DFT results

Q: What does DFT (PBE) give for ZnCr2Se4 [Fd-3m]?
A: The largest atomic moment is 2.82 μB, the magnetisation is 0.47 T and the lead of parallel spins over the best other order is 4 meV per magnetic atom.
Experimentally, it has an ordered moment of 3.04 μB (for Cr, 1.5 K, powder neutron diffraction) and a saturation moment per atom of 0.8571 μB (spinel, 2 K, magnetisation).

Q: What does r2SCAN meta-GGA give for cubic MgFeNi6C [F-43m]?
A: The volume is 10.7 Å³/atom.

Q: What does r2SCAN+rVV10 give for orthorhombic MgMnSe2 [Pna21]?
A: The formation energy is -1.17 eV/atom.

Q: What does r2SCAN meta-GGA give for triclinic MgIO4(IO3) [P1]?
A: The theoretical band gap is 1.99 eV.

Q: What does r2SCAN+rVV10 give for rhombohedral AgVCl6 [R-3]?
A: The net magnetic moment is 0.00 μB/atom.

Task: estimate the r2SCAN meta-GGA result for rhombohedral TmFe2O4 [R-3m].
Answer: density 6.79 g/cm³, energy above competing phases 45 meV/atom and states at Fermi level 0.15 per eV per atom

Q: What does vdW-DF-cx give for monoclinic ZrTe3 [P21/m]?
A: The volume is 28.3 Å³/atom.
In experiments on it, the volume is 28.95 Å³/atom (293 K, diffraction).

Q: What does HSE06 hybrid DFT give for rhombohedral PdSnF6 [R-3]?
A: The largest atomic moment is 1.51 μB, the magnetisation is 0.00 T and the lead of parallel spins over the best other order is -5 meV per magnetic atom.